{"formula": "Ga6NP5", "sg": "#156", "xc": "GGA-PBEsol", "theoretical VBM–CBM gap [eV]": 0.00}
{"formula": "CsCuC2", "sg": "#131", "xc": "r²SCAN", "theoretical VBM–CBM gap [eV]": 1.84}
{"formula": "W4Te7S", "sg": "#6", "case": "(001) biaxial strain, ε∥ = +1.5%, ε⊥ = 0", "xc": "rVV10", "theoretical VBM–CBM gap [eV]": 0.00}
{"formula": "Ca2NiN2", "sg": "#12", "case": "[010] axis strained uniaxially by +0.5%", "xc": "HISS", "remark": "doubtful", "theoretical VBM–CBM gap [eV]": 0.89}
{"formula": "YTaN2O", "sg": "Fmmm", "case": "on the lattice of LaTaN2O", "xc": "DD-RSH-CAM", "theoretical VBM–CBM gap [eV]": 1.77, "experiment": "unstrained YTaN2O (alloy, Pnma): band gap = 2.1 eV (diffuse reflectance)"}
{"formula": "RbK2P", "sg": "#225", "xc": "HSE12s", "theoretical VBM–CBM gap [eV]": 1.63}
{"formula": "Li3Zn", "sg": "Fm-3m", "xc": "HSE", "theoretical VBM–CBM gap [eV]": 0.00}
{"formula": "CdPb4S4Se", "sg": "#160", "xc": "HSE", "theoretical VBM–CBM gap [eV]": 1.03}
{"formula": "In3Sc2N5", "sg": "C2/m", "xc": "GW (G0W0 from HSE06)", "theoretical VBM–CBM gap [eV]": 2.42}
{"formula": "InAl3NSb3", "sg": "#25", "xc": "SOGGA11", "remark": "doubtful: the cells may differ in a second way, such as a distortion that only some of them made, so their differences needn't come from the stated change", "theoretical VBM–CBM gap [eV]": 0.00}
{"formula": "Sr2ZnPBi", "sg": "#36", "case": "at 4 GPa", "xc": "HSE12", "theoretical VBM–CBM gap [eV]": 0.63}
{"formula": "Al3GaSe6", "sg": "#8", "xc": "GGA-PBEsol", "theoretical VBM–CBM gap [eV]": 1.85}
{"formula": "Na2BePbP2", "sg": "#156", "case": "-3% (0001) biaxial strain", "xc": "r²SCAN", "theoretical VBM–CBM gap [eV]": 0.27}
{"formula": "MgCu2O3", "sg": "#59", "xc": "AM05", "theoretical VBM–CBM gap [eV]": 0.00, "experiment": "band gap = 1.0 eV"}
{"formula": "Na4Co3IrTe8", "sg": "#166", "xc": "r²SCAN", "theoretical VBM–CBM gap [eV]": 0.00}
{"formula": "α-V2O5", "xc": "DFT-LDA", "theoretical VBM–CBM gap [eV]": 1.60, "experiment": "band gap = 2.17 eV (n-type, bulk oxide)"}